Bi2RuFeO6 in R3, rhombohedral
functional: MACE-MPA-0 (machine-learned potential)
bulk modulus B0: 101 GPa

rhombohedral Bi
functional: PBEsol+D3(BJ)
atomic volume: 32.6 A^3/atom
expt.: volume = 34.99 Å³/atom (4 K, diffraction)

PbSnBi2 in P-6m2, hexagonal
functional: LDA
formation enthalpy: 0.16 eV atom⁻¹

BiFeO3 in R3m, rhombohedral
functional: PBE
atomic volume: 13.3 A^3/atom
expt.: BiFeO3 (R3c): volume = 12.46 Å³/atom (298 K, diffraction)

Ni2GeSi in Pmn2_1, orthorhombic, +1% biaxial strain in the (001) plane
functional: PET-OMat-S (machine-learned potential)
strain-induced change in total energy: 1.635 meV/atom
average in-plane stress (σxx + σyy)/2 (tensile > 0): 2.025 GPa

TiWO5 in I4mm, tetragonal
functional: r2SCAN+D3(BJ)
remark: doubtful
conduction-band effective mass: 0.41 m_0

AlB3N2P2 in R3m, rhombohedral
functional: MACE-MPA-0 (machine-learned potential)
atomic volume: 9.9 A^3/atom

InGaAs2 in P-4m2, on the lattice of InGaSb2
functional: PBEsol
remark: doubtful
isotropic shear modulus μ (Hill approximation): 23.24 GPa
isotropic Young's modulus in the Voigt–Reuss–Hill (VRH) scheme: 48.22 GPa
elastic stiffness coefficient c11: 49.91 GPa
elastic stiffness coefficient c12: -2.33 GPa
elastic stiffness coefficient c13: 3.94 GPa
elastic stiffness coefficient c33: 45.51 GPa

Sr4Al2PN in Amm2, orthorhombic
functional: MACE-MPA-0 (machine-learned potential)
atomic volume: 29.0 A^3/atom

body-centered cubic W, +2% biaxial strain in the (001) plane, other dimensions held
functional: SCAN
density of states within about 0.2 eV of the Fermi energy: 0.412 states/eV per atom
mean Fermi speed: 8.458 10⁵ m/s

SiPSe3 in P21/c
functional: PBEsol
directionally averaged hole effective mass (harmonic mean): 1.424 m_0

AgCu7O4 in C2/m
functional: PBE0
computed direct band gap: 2.615 eV

Cd2ZnF6 in Immm, at 6 GPa
functional: rev-vdW-DF2
largest F–ligand distance in the first coordination shell: 2.815 Å
ΔV/V0: -4.812 %

Ge3Si in Pmn2_1, orthorhombic
functional: PBEsol
largest Ge–ligand distance in the first coordination shell: 2.470 Å

ZrSiC2 in P6_3mc, hexagonal, -3% biaxial strain in the (0001) plane
functional: GW (G₀W₀@PBE)
computed direct band gap: 1.076 eV

HfZr5N6 in P-6m2, hexagonal
functional: PBE
formation enthalpy: -1.71 eV atom⁻¹